First-principles data

Q: What does the Hubbard-I limit (on PBEsol, with multiplets scaled to measurement) give for KEuAsSe3 in P21/c?
A: The f ion's valence in the Hubbard-I limit is 2.

Task: estimate the the Hubbard-I limit (on PBEsol, with multiplets scaled to measurement) result for EuPd₂Si₂ in I4/mmm.
Answer: f ion's valence in the Hubbard-I limit 3 and energy to bring an electron from the filled bands into the f shell, in the Hubbard-I limit 0.1 eV

Q: What does the Hubbard-I limit (on PBEsol, with multiplets scaled to measurement) give for Sm₃ThAs₄ in Cmmm?
A: The f ion's valence in the Hubbard-I limit is 3 and the energy to bring an electron from the filled bands into the f shell, in the Hubbard-I limit is 1.9 eV.

Task: estimate the the Hubbard-I limit (on PBEsol, with multiplets scaled to measurement) result for Gd₂ZrO₅ in Cmcm.
Answer: f ion's valence in the Hubbard-I limit 3 and energy to bring an electron from the filled bands into the f shell, in the Hubbard-I limit 8.2 eV

Task: estimate the the Hubbard-I limit (on PBEsol, with multiplets scaled to measurement) result for Ba₃Ho₂O₆ in I4/mmm.
Answer: f ion's valence in the Hubbard-I limit 3 and energy to bring an electron from the filled bands into the f shell, in the Hubbard-I limit 6.0 eV

Task: estimate the the Hubbard-I limit (on PBEsol, with multiplets scaled to measurement) result for BaSm₄Si₃O₁₂Se in P6₃.
Answer: f ion's valence in the Hubbard-I limit 3 and energy to bring an electron from the filled bands into the f shell, in the Hubbard-I limit 3.7 eV